Calculated properties

Task: estimate the DFT (r2SCAN) result for Al at the Ge position (Al_Ge) (site 1 of 2) in trigonal Ge3Si3N8 [#143] (1 in 6).
Answer: net μ_spin per cell 1 μB and maximum local spin moment 0.309 μB

Q: What does DFT (r2SCAN) give for orthorhombic Tl2PdClBr3(010) [#38] (10.1 Å film)?
A: The calculated direct gap E_g,dir is 1.340 eV.

Task: estimate the PBEsol+DMFT result for Mn2CoZn [P4mm].
Answer: largest persistent d-electron local moment in the paramagnet 1.897 μB and largest instantaneous d-electron local moment 2.620 μB

Task: estimate the DFT-PBEsol result for orthorhombic MgAu7Al2 [#69].
Answer: unit-cell edge length a 6.007 Å, b 6.029 Å and lattice constant c 19.44 Å

Task: estimate the DFT (r2SCAN) result for monoclinic Fe5Co [#10].
Answer: net magnetic moment μ 2.5 μB per atom

Q: What does rev-vdW-DF2 give for Fe at the Pt position (Fe_Pt) (site 2 of 5) in tetragonal VPt12Pd3 [#123] (8.33% Fe)?
A: The density of electronic states g(E) within roughly 0.4 eV on either side of the Fermi level is 1.114 states/eV per atom, the spin polarization near the Fermi level is -4.17 %, the net μ_spin per cell is 5.443 μB and the maximum local spin moment is 3.184 μB.

Task: estimate the MS-B86bl result for a neutral vacancy on the Ga sublattice (V_Ga) in tetragonal Sc2Ga2Al [#127] (30-atom cell).
Answer: density of electronic states g(E) within roughly 0.4 eV on either side of the Fermi level 0.468 states/eV per atom

Q: What does r²SCAN+D3(BJ) give for Cl substituting for O in HfZr3O [R-3m] (1 in 7)?
A: The density of electronic states g(E) within roughly 0.4 eV on either side of the Fermi level is 0.723 states/eV per atom.

Q: What does PET-OMat-S (machine-learned potential) give for orthorhombic TiNbNi [#46]?
A: The formation enthalpy is -0.2 eV per atom.

Task: estimate the DFT-PBEsol result for monoclinic CsLiTeBr4Cl2 [#5].
Answer: average distance between Cl and its 2 nearest neighbours 2.536 Å and average distance between Br and its 2 nearest neighbours 2.717 Å

Q: What does DFT (r2SCAN) give for orthorhombic CsCu5Se3(100) [#51] (9.9 Å film)?
A: The electron affinity χ is 3.8 eV.

Q: What does OFR2 give for Sc at the Hf position (Sc_Hf) in cubic HfVCo4 [#216] (1 in 4)?
A: The density of electronic states g(E) within roughly 0.4 eV on either side of the Fermi level is 1.347 states/eV per atom, the spin polarization near the Fermi level is 3.17 % and the maximum local spin moment is 1.295 μB.

Experiment gives BaO2 (I4/mmm) a volume of 16.33 Å³/atom (diffraction).
Task: estimate the DFT (r2SCAN) result for BaO2 [Pnma].
Answer: mean atomic volume 20 A^3/atom

Task: estimate the hybrid DFT (HSE06) result for a neutral vacancy on the N sublattice (V_N) (next to 6 Hf) in cubic ScHf3N4 [#221] (32-atom cell).
Answer: density of electronic states g(E) within roughly 0.4 eV on either side of the Fermi level 0.234 states/eV per atom

Q: What does DFT-PBEsol give for Hf4Ta4Ga3Si [P2]?
A: The mean atomic volume is 17 A^3/atom.

Q: What does r²SCAN+SOC give for tetragonal BaAuAl2Ge(100) [#107] (13.3 Å film)?
A: The workfunction is 3.4 eV.

Q: What does PBEsol+DMFT give for orthorhombic K2PdO2 [#36]?
A: The largest persistent d-electron local moment in the paramagnet is 0.020 μB and the largest instantaneous d-electron local moment is 0.828 μB.

Q: What does EAM (force field) give for orthorhombic TaW2Mo(010) [#44] (6.7 Å film)?
A: The surface formation energy is 2.3 J/m².

Task: estimate the DFT-PBEsol result for S at the O position (S_O) (site 1 of 3) in monoclinic Ga2Al3O8 [#12] (1 in 16).
Answer: density of electronic states g(E) within roughly 0.4 eV on either side of the Fermi level 0.348 states/eV per atom

Q: What does hybrid DFT (HSE06) give for rhombohedral Na2ScO6I(11-20) [#148] (8.2 Å film)?
A: The electron affinity χ is 4.7 eV.

Q: What does r²SCAN+D3(BJ) give for Sb substituting for Te in Pt3S4Te2 [C2/m] (1 in 6)?
A: The calculated gap between the highest occupied and lowest unoccupied levels is 0.000 eV.

Q: What does hybrid DFT (HSE06) give for orthorhombic La2TaN3O(100) [#71] (9.9 Å film)?
A: The electron affinity χ is 1.7 eV.

Q: What does DFT-PBEsol give for hexagonal Y2Pt3Cu [#194]?
A: The calculated bandgap energy is 0.0 eV.

Q: What does DFT (r2SCAN) give for rhombohedral elemental ruthenium(11-20) [#166] (4.0 Å film)?
A: The mean distance to the closest neighbouring atom is 2.481 Å, the geometric slab thickness excluding atomic radii is 2.463 Å and the shortest interatomic contact is 2.402 Å.